First-principles data

crystal	symmetry	case	method	remark	result	expt.
AuCl3	P21/c	-1.5% uniaxial strain along [100]	rev-vdW-DF2	-	atomic volume 26 Å3/atom	unstrained AuCl3 (P21/c): volume 26.81 Å³/atom (diffraction)
Y3Sc3RhPbSi	P-6	-3.6% biaxial strain in the (0001) plane	PBEsol	-	E_strain 20.17 meV/atom; mean in-plane stress σ∥ (positive = tensile) -3.776 GPa	-
Zr2TiCrN4	Imma	-	SevenNet-l3i5 (machine-learned potential)	without LO-TO splitting	ω_max(Γ) 533 cm⁻¹	-
NiIr2Si2	P-3m1	on the lattice of RuIr2Si2	PET-OMat-S (machine-learned potential)	-	elastic stiffness constant C44 50.93 GPa; ν_VRH 0.348; longitudinal wave speed cL in a polycrystal 4.654 km s⁻¹; polycrystalline shear wave velocity 2.248 km s⁻¹; elastic Debye temperature θD 309.9 K	-
Hf2ZrNbS8	P3m1	+1.6% uniaxial strain along [1-100], other dimensions held	rev-vdW-DF2	-	density of electronic states g(E) within roughly 0.4 eV on either side of the Fermi level 0.242 states/eV per atom; E_strain 2.292 meV/atom; uniaxial stress (tension positive) 2.215 GPa	-
Mn2Pd4InSn	R-3m	spins alternating (0001) planes	PBEsol+SOC	-	magnetic moment per atom 0.0 μB/atom	-
layered hexagonal MgMoN2	-	+4.5% shear strain between [11-20] and [0001]	GLLB-SC	-	calculated band-gap energy 1.1 eV	-
Y2Mn3RuSi4	P-4m2	-	HSE06	doubtful	formation energy per atom -0.7 eV/atom	-
Co7Ga3	C2/m	-	r2SCAN	-	magnetic moment per atom 1.0 μB/atom	-
ZrSn2Se6	P-31c	on the lattice of ZrSn2S6	HSEsol	-	calculated min. direct gap 0.889 eV	-
LiBiO2	P4/nmm	-	rev-vdW-DF2	-	R(589 nm) 21.88 %; n at 589 nm 2.689; optical extinction coefficient at a wavelength of 589 nm 0.399; n at 193 nm 1.871; optical extinction coefficient at a wavelength of 193 nm 1.457	-
BeCdSi2As4	I-4	-	PBEsol	-	elastic stiffness constant C13 54.74 GPa; elastic stiffness constant C33 112.9 GPa; elastic stiffness constant C44 54.51 GPa; ν_VRH 0.259; longitudinal wave speed cL in a polycrystal 5.284 km s⁻¹; polycrystalline shear wave velocity 3.016 km s⁻¹	-